DFT results

SnPtS₃Se, atomically thin sheet, +3% uniaxial strain along the shortest lattice vector by PBE → unit-cell edge length a 3.795 Å, unit-cell parameter b 6.326 Å, average distance from each atom to its closest neighbor 2.459 Å, thickness between the outermost atoms 2.776 Å, distance from selenium to the closest atom in its first coordination shell 2.528 Å, first-shell Se bond distance (max.) 2.705 Å
CdGa₉ in Amm2, orthorhombic, pressurized to 2.5 GPa by r²SCAN → unit-cell edge length a 4.664 Å, unit-cell parameter b 2.913 Å, lattice constant c 26.23 Å, mass density 6.895 g/cm³, average distance from each atom to its closest neighbor 2.877 Å, average Ga-site bond length (12 nearest neighbors) 2.926 Å
LaCo₂Ge₂ in I4/mmm, tetragonal by PBEsol → unit-cell edge length a 4.010 Å, lattice constant c 10.29 Å, mass density 8.072 g/cm³, average distance from each atom to its closest neighbor 2.494 Å [expt.: a = 4.11, c = 10.26 Å (powder X-ray diffraction)]
MgZnO₂ in P3m1, trigonal, P3m1-ordered, unlike-pair fraction 25% by PBE → unit-cell edge length a 3.299 Å, lattice constant c 10.41 Å, mass density 4.119 g/cm³, average distance from each atom to its closest neighbor 1.996 Å
Sr₃Mn₁₀O₁₇ in R-3m, rhombohedral by PBE+U → unit-cell edge length a 5.884 Å, lattice constant c 38.73 Å
LaLuAl₂O₆ in R32, rhombohedral, +2% biaxial strain parallel to (0001) by PBE → unit-cell edge length a 5.445 Å, lattice constant c 12.84 Å, mass density 7.011 g/cm³, average distance from each atom to its closest neighbor 2.016 Å, distance from aluminum to the closest atom in its first coordination shell 1.923 Å, first-shell Al bond distance (max.) 1.965 Å
MnCo₂Pd in P4mm, tetragonal by PBE → unit-cell edge length a 2.746 Å, lattice constant c 6.822 Å, mass density 9.012 g/cm³, average distance from each atom to its closest neighbor 2.507 Å
ZrHfO₄ in P2₁/c, monoclinic, -0.75% [001] uniaxial strain by PBEsol → unit-cell edge length a 5.805 Å, unit-cell parameter b 4.865 Å, lattice constant c 5.772 Å, mass density 7.347 g/cm³, average distance from each atom to its closest neighbor 2.085 Å, distance from hafnium to the closest atom in its first coordination shell 2.082 Å
GeTaCSn in Pmm2, orthorhombic, pressurized to 10 GPa by PBE → unit-cell edge length a 3.151 Å, unit-cell parameter b 3.659 Å, lattice constant c 6.342 Å, mass density 8.728 g/cm³, average distance from each atom to its closest neighbor 2.211 Å, distance from tantalum to the closest atom in its first coordination shell 2.045 Å
Mo₂VN₃ in P-3m1, trigonal, pressurized to 1.5 GPa by PBEsol → unit-cell edge length a 2.818 Å, lattice constant c 8.141 Å, mass density 8.448 g/cm³, average distance from each atom to its closest neighbor 2.097 Å, average Mo-site bond length (6 nearest neighbors) 2.160 Å
Cd₄S₃Se in P3m1, trigonal, -0.5% biaxial strain parallel to (0001) by PBE → unit-cell edge length a 4.224 Å, lattice constant c 13.90 Å, mass density 4.830 g/cm³, average distance from each atom to its closest neighbor 2.581 Å, distance from selenium to the closest atom in its first coordination shell 2.642 Å, first-shell Se bond distance (max.) 2.684 Å
TaNbAsP in Imm2, at 7.5 GPa by PBE → unit-cell edge length a 3.352 Å, unit-cell parameter b 3.386 Å, lattice constant c 11.41 Å, mass density 9.742 g/cm³, average distance from each atom to its closest neighbor 2.533 Å, distance from phosphorus to the closest atom in its first coordination shell 2.504 Å